Formula  Symmetry  Case  Functional  Remark  Result  experimental value
Sr2ZrSnO6  I4/m  on the lattice of Sr2ZrPbO6  HSE06@PBE  -  calculated minimum direct band gap 5.602 eV  -
Sr2GaMnO5F  Pmmm  +4.5% shear strain between [100] and [001]  DFT-PBE  not the ground state; doubtful  electronic density of states near the Fermi level (within about 0.2 eV) 0.097 states/eV per atom; spin polarization near the Fermi level 67.60 %  -
Cu3Ga  Pmmm  -  DFT-PBEsol  -  mean atomic volume 12.3 Å3/atom  -
B2 CoAl  Pm-3m  -0.5% biaxial strain in the (110) plane  EAM (force field)  without LO-TO splitting  highest Γ-point phonon frequency 388 cm⁻¹  -
CuAu-ordered Ga2AsSb  P-4m2, no. 115  -1% uniaxial strain along [001]  PW91  -  ΔE vs. the undeformed cell 0.539 meV atom⁻¹; uniaxial stress (tension positive) -0.609 GPa  -
MnFeNi6 intermetallic  P4/mmm, no. 123  -1% biaxial strain in the (001) plane  DFT-PBEsol  -  calculated band gap Eg 0.00 eV  -
AgSbS2 (silver antimony disulfide)  R-3m, no. 166  -  DFT-PBE  doubtful: the gap is so narrow that the bands may be crossed or inverted  calculated band gap Eg 0.10 eV  AgSbS2 (phase not stated): band gap = 1.72 eV
Ge2BiSb3Te8  Cm, no. 8  at 3 GPa  MACE-MPA-0 (machine-learned potential)  -  mean atomic volume 28.9 Å3/atom  -
TiZn intermetallic  R-3m, no. 166  -  MACE-MPA-0 (machine-learned potential)  -  mean atomic volume 16.1 Å3/atom  -
Hf2ZrCN2  I4/mmm  -  MACE-MPA-0 (machine-learned potential)  -  shear modulus (VRH average) 165.9 GPa; Young's modulus (Voigt–Reuss–Hill average) 414.3 GPa; single-crystal elastic constant C11 484.4 GPa; single-crystal elastic constant C12 173.2 GPa; single-crystal elastic constant C13 153.6 GPa; single-crystal elastic constant C33 547.5 GPa  -
tungsten molybdenum telluride WMoTe4  -  ultrathin sheet, +2% biaxial strain in its plane  DFT-PBEsol  -  E_vac − EF 4.59 eV  -
zirconium scandium indium carbide ZrScInC  P-6m2, no. 187  -2% biaxial strain in the (10-10) plane  PET-MAD-S 1.6 (machine-learned potential)  -  mean atomic volume 17.9 Å3/atom  -
gallium lutetium oxide Ga3LuO6  Cm, no. 8  -  MACE-MPA-0 (machine-learned potential)  -  lowest q = 0 optical phonon frequency ν_opt (minus sign if imaginary) 69.05 cm⁻¹  -
LaTaN2O  Fmmm, no. 69  +2% uniaxial strain along [010]  DFT-PBEsol  -  ΔE vs. the undeformed cell 4.803 meV atom⁻¹; uniaxial stress (tension positive) 6.030 GPa  -
SbB2N3  P63/mmc  -  rev-vdW-DF2  -  electronic density of states near the Fermi level (within about 0.4 eV) 0.378 states/eV per atom  -
rock-salt indium monoantimonide  -  -  SevenNet-l3i5 (machine-learned potential)  -  mean atomic volume 29.0 Å3/atom  InSb (F-43m): volume = 34.12 Å³/atom (diffraction)
K4Cl3Br  R-3m  -  WC  -  calculated minimum direct band gap 4.623 eV  -
Hf3Si4Ge7  Cm  -  DFT (LDA)  -  electronic density of states near the Fermi level (within about 0.4 eV) 0.423 states/eV per atom  -
WMoS4  P-6m2  at 1.5 GPa  HSE06@PBE  -  calculated band gap Eg 1.16 eV  WMoS4 (alloy, P63/mmc) at ambient pressure: band gap = 1.4 eV (photoluminescence at ambient conditions)
WTaAl10 intermetallic  P312, no. 149  -  EAM (force field)  -  shear modulus (VRH average) 18.96 GPa; Young's modulus (Voigt–Reuss–Hill average) 52.15 GPa; single-crystal elastic constant C11 109.6 GPa; single-crystal elastic constant C12 70.93 GPa; single-crystal elastic constant C13 41.20 GPa; single-crystal elastic constant C33 106.4 GPa  -
GeSnO3  Amm2, no. 38  at 7.5 GPa  PET-OMat-S (machine-learned potential)  without LO-TO splitting  highest Γ-point phonon frequency 737 cm⁻¹  -
tantalum niobium sulfide TaNbS5  Pmn2_1, no. 31  -  RPBE  -  calculated minimum direct band gap 0.987 eV  -
In4Se3S  -  ultrathin sheet  DFT-PBE  doubtful  orientationally averaged effective hole mass (harmonic average) 4.292 m₀  -
yttrium indium aluminum nitride Y2InAlN4  P2/m, no. 10  -  DFT (LDA)  doubtful  average electron effective mass 0.41 m₀  -